formula	space group	case	method	result	experiment
SrHI3O9	P21/c	-	rVV10	calculated band gap 2.92 eV	-
CeRhAs	Pnma	-	B3LYP	volume per atom 22.4 Å³/atom	volume 19.92 Å³/atom (diffraction)
KF	Fm-3m	-	r2SCANh	ion-clamped dielectric constant 1.90	electronic permittivity 1.86
GaP	-	-	LAK	compression modulus 85 GPa	bulk modulus 89.8 GPa (adiabatic, ultrasonic)
RuO2	P42/mnm	-	HSEsol	volume per atom 10.2 Å³/atom	volume 10.46 Å³/atom (diffraction)
olivine-type BeAl2O4	-	-	r2SCANh	ΔH_f -3.26 eV/atom	formation enthalpy -2300.8 kJ/mol (chrysoberyl, 298.15 K)
gamma-Ge3N4	Fd-3m	at the r²SCAN equilibrium geometry	PBE0	calculated band gap 4.16 eV	-
orthorhombic Ba2SiO4	Pnma	-	r2SCAN+D3	ΔH_f -3.32 eV/atom	formation enthalpy -2297 kJ/mol (298 K, calorimetry)
CsLaP4O12	P21	-	r2SCANh	volume per atom 16.4 Å³/atom	volume 16.23 Å³/atom (293 K, diffraction)
C1b MnPtSn	-	-	PBE0	unit cell dimension a 6.255 Å	a = 6.263 Å (diffraction)
rhombohedral B4C	R-3m	-	PET-MAD (a learned potential that was trained on r2SCAN), at its own relaxed structure and not DFT's	volume per atom 7.4 Å³/atom	-
strontianite (SrCO3)	Pnma	-	BLYP	ΔH_f -2.33 eV/atom	formation enthalpy -291.9 kcal/mol (strontianite, 298 K)